formula  symmetry  case  method  remark  result  lab value
orthorhombic GeS  -  -  r2SCAN+rVV10  -  a-axis length 10.61 Å; lattice constant b 3.602 Å; lattice constant c 4.437 Å  a = 10.481, b = 3.646, c = 4.299 Å (diffraction, on the paper's own axes)
tetragonal CrTi2Zn  P4/mmm  -  r2SCAN  -  DOS within ~0.2 eV of EF 0.917 states/eV per atom; Fermi-surface average of vF 2.829 10⁵ m/s  -
Ti3VO8  P2/m  N substituting for O (site 4 of 4), 1 in 32  PBEsol  -  DOS within ~0.4 eV of EF 0.206 states/eV per atom; spin polarization near the Fermi level 75.11 %; net spin magnetisation per cell 3 μB; maximum local spin moment 0.646 μB  -
hexagonal Ag2BrI  P63mc  2D form, 2 layers  r2SCAN+D3(BJ)  -  cleaving energy 0.25 J/m^2  -
SrZn2Ge2  P4/nmm  (100) surface, 8.7 Å film  rev-vdW-DF2  -  DOS within ~0.2 eV of EF 0.323 states/eV per atom  -
monoclinic Al7Sr3Zn2  C2/m  neutral Al vacancy (V_Al) (7-fold site), 36-atom cell, from the pure elements  r2SCAN  -  ΔEf 1.31 eV  -
orthorhombic IrMo6Nb8Ru  Fmmm  -  r2SCAN  -  DOS within ~0.4 eV of EF 0.564 states/eV per atom; mixing energy relative to Nb4Mo3Ru and Nb4Mo3Ir in the Pmmm structure -1.955 meV per atom  -
cubic Ni  Fm-3m  -  LDA  -  DOS within ~0.2 eV of EF 1.722 states/eV per atom; Fermi-surface average of vF 2.749 10⁵ m/s; spin polarization near the Fermi level -78.80 %; maximum local spin moment 0.606 μB  ordered moment = 0.62 μB (for Ni, neutron scattering)
Ti3TaMo8  Immm  -  HISS  -  DOS within ~0.4 eV of EF 0.571 states/eV per atom  -
cubic Al2CTa3  P4132  Rh substitutional on Al (Rh_Al), 1 in 8  LDA  doubtful: it includes the strain energy of another functional's geometry  substitution energy E_sub -1.05 eV  -
tetragonal Se3SiY4  I4/mmm  neutral Si vacancy (V_Si), 32-atom cell  r2SCAN+SOC  -  DOS within ~0.4 eV of EF 0.404 states/eV per atom  -
wolframite-type GaTaO4  P2/c  Pt substituting for Ga, 25% Pt  LAK  -  net spin magnetisation per cell 1 μB; maximum local spin moment 0.637 μB  -
RbS2Sc  -  (11-20) slab, about 10 Å thick, with Na for the outermost Rb  LDA  -  electron affinity χ 3.66 eV  -
Pd3Ni7  C2/m  -  MEAM (force field)  -  bulk modulus B 187 GPa  -
monoclinic S9Sc4Te3  Cm  -  PET-OMAD-S (machine-learned potential)  doubtful: it includes the strain energy of another functional's geometry  E_form -1.09 eV/atom  -
Ru5AuGa6  Immm  -  TM  doubtful: it includes the strain energy of another functional's geometry  E_form -0.40 eV/atom  -